Calculated properties

Calculations on S-site Te (Te_S) (site 2 of 2) in monoclinic ordered AlSCl0.5Br0.5 (space group Cm) (1/12 substitution) with rVV10 yield a calculated largest energy gap near the Fermi level of 3.082 eV and a calculated E_LUMO − E_HOMO of 3.082 eV.
With mTASK, we obtain for a neutral Lu vacancy (V_Lu) (site 1 of 2) in rhombohedral ScLu2YO6 (space group R3) (periodic cell with 30 atoms) a calculated largest energy gap near the Fermi level of 4.778 eV and a calculated E_LUMO − E_HOMO of 0.158 eV.
Measurements on undoped MgGeO3 (Pbca) find an optical gap of 5.68 eV (polycrystal, 295 K, diffuse reflectance). Calculations on Mg-site Cu (Cu_Mg) (site 1 of 2) in clinoenstatite-type magnesium metagermanate (1/8 substitution) with DFT-r2SCAN (remark: doubtful) yield a calculated largest energy gap near the Fermi level of 1.085 eV.
With HSE12, we obtain for a neutral Sn vacancy (V_Sn) (8-fold site) in tetragonal Sn2HfSiO8 (space group I-4m2) (periodic cell with 48 atoms) (remark: doubtful) a calculated largest energy gap near the Fermi level of 2.738 eV.
With r2SCAN+rVV10, we obtain for a neutral Cd vacancy (V_Cd) (next to 3 S and 1 Te) in orthorhombic ordered CdS0.5Te0.5 (space group Pmn21) (periodic cell with 32 atoms) a calculated largest energy gap near the Fermi level of 1.162 eV and a calculated E_LUMO − E_HOMO of 0.000 eV.
Calculations on triclinic ordered In0.375Ga0.625Se0.5S0.5 (space group P1) with rVV10 yield a calculated largest energy gap near the Fermi level of 0.378 eV and a calculated E_LUMO − E_HOMO of 0.378 eV.
Calculations on a neutral Ba vacancy in BaSr2S3 (space group P-3m1) (24-atom cell) with DFT-HSE06 yield a calculated largest energy gap near the Fermi level of 3.178 eV, a calculated E_LUMO − E_HOMO of 0.000 eV and a largest on-site spin moment of 0.268 μB.
Calculations on Ba3CaSe4 (space group P4/mmm) with DFT-HSE06 yield a calculated largest energy gap near the Fermi level of 2.783 eV and a calculated E_LUMO − E_HOMO of 2.783 eV.
Calculations on a neutral Pm vacancy in Pm2O3 (space group P-3m1) (30-atom cell) with DFT-HSE06 (remark: 4f levels left out; 4f moments left out) yield a calculated largest energy gap near the Fermi level of 3.720 eV, a calculated E_LUMO − E_HOMO of 1.233 eV, a net spin magnetic moment per cell of 3 μB and a largest on-site spin moment of 0.674 μB.
With DFT-HSE06, we obtain for orthorhombic Al2Ga3B3P8 (space group P222) a calculated largest energy gap near the Fermi level of 1.534 eV and a calculated E_LUMO − E_HOMO of 1.534 eV.
Experimentally, undoped V2O5 (Pmmn) has a band gap of 2.23 eV. Calculations on vanadium-site Li (Li_V) (4-fold site) in β-vanadia (1/8 substitution) with HSE06+D3(BJ) (remark: doubtful) yield a calculated largest energy gap near the Fermi level of 1.006 eV.
With DFT (LDA), we obtain for P-site Si (Si_P) (site 2 of 2) in monoclinic P2WO8 (space group C2/m) (1/8 substitution) a calculated largest energy gap near the Fermi level of 1.499 eV and a calculated E_LUMO − E_HOMO of 0.486 eV.
Calculations on P substituting for Se in Cu2InAlS2Se2 (space group C2) (1 in 10) with DFT-HSE06 (remark: doubtful: the cells may be in different spin or electronic states, so their differences needn't come from the stated change) yield a calculated largest energy gap near the Fermi level of 1.589 eV and a calculated E_LUMO − E_HOMO of 0.000 eV.
Measurements on undoped LiO (P63/mmc) find an optical gap of 3.0 eV (powder, 295 K, UV/Vis diffuse reflectance). Calculations on Li-site Ti (Ti_Li) (site 2 of 2) in hexagonal lithium peroxide (1/16 substitution) with DD-RSH-CAM (remark: doubtful) yield a calculated largest energy gap near the Fermi level of 3.795 eV.
With DD-r2SCANH, we obtain for the neutral N self-interstitial (N_i) in rhombohedral CdCsN3O6 (space group R3) (periodic cell with 33 atoms) (remark: doubtful) a calculated largest energy gap near the Fermi level of 4.192 eV.
In experiments on CuYO2 (phase not stated), the optical gap is 3.5 eV. Calculations on 2H-CuYO2 (space group P63/mmc) with DFT-PBEsol yield a calculated largest energy gap near the Fermi level of 2.677 eV and a calculated E_LUMO − E_HOMO of 2.677 eV.
With rVV10, we obtain for rhombohedral LaFAt2 (space group R3m) a calculated largest energy gap near the Fermi level of 1.932 eV and a calculated E_LUMO − E_HOMO of 1.932 eV.
Calculations on Ca-site Hf (Hf_Ca) in tetragonal CaWO4 (calcium tungsten oxide) (space group I41/a) (25% Hf doping) with DFT-HSE06 yield a calculated largest energy gap near the Fermi level of 2.942 eV, a calculated E_LUMO − E_HOMO of 0.438 eV, a net spin magnetic moment per cell of 2 μB and a largest on-site spin moment of 0.795 μB.
Calculations on a neutral N vacancy (V_N) (next to 2 Sc and 4 Y) in monoclinic ordered YSc1.5In0.5N3 (space group P2/m) (periodic cell with 24 atoms) with DFT-HSE06 yield a calculated largest energy gap near the Fermi level of 0.872 eV and a calculated E_LUMO − E_HOMO of 0.000 eV.
With MS1, we obtain for monoclinic Al13BeP4As10 (space group C2) a calculated largest energy gap near the Fermi level of 1.684 eV and a calculated E_LUMO − E_HOMO of 0.000 eV.
Experimentally, undoped MgSiO3 (enstatite, Pbca) has a band gap of 8.8 eV (300 K, normal-incidence specular reflectance). Calculations on Mg-site In (In_Mg) (site 1 of 2) in high-pressure clinoenstatite (magnesium metasilicate) (space group C2/c) (1/12 substitution) with DFT (LDA) yield a calculated largest energy gap near the Fermi level of 3.644 eV and a calculated E_LUMO − E_HOMO of 0.000 eV.
With DFT-HSE06, we obtain for triclinic Ca5H5BrCl9 (space group P1) (near configuration) a calculated largest energy gap near the Fermi level of 6.963 eV and a calculated E_LUMO − E_HOMO of 6.963 eV.
In experiments on undoped AgP2BiS6 (P-1), the band gap is 1.7 eV (powder, 295 K, diffuse reflectance). Calculations on S-site Cl (Cl_S) (site 2 of 6) in triclinic AgP2BiS6 (space group P-1) (1/24 substitution) with DFT (LDA) yield a calculated largest energy gap near the Fermi level of 0.756 eV and a calculated E_LUMO − E_HOMO of 0.000 eV.
Experimentally, undoped HZn2BO4 (P21) has a band gap of 5.33 eV (powder, 295 K, diffuse reflectance). With DFT-HSE06, we obtain for a neutral B vacancy (V_B) in monoclinic HZn2BO4 (space group P21) (periodic cell with 32 atoms) (remark: doubtful) a calculated largest energy gap near the Fermi level of 2.684 eV.